Computed values

Crystal	Symmetry	Theory	Cell volume per atom [Å3/atom]	experiment
B2O3	Fdd2	DFT-HSE06	13.0	B2O3 (P3121): volume = 9.05 Å³/atom (diffraction)
KMnO2	Cmcm	r2SCAN+rVV10	16.4	-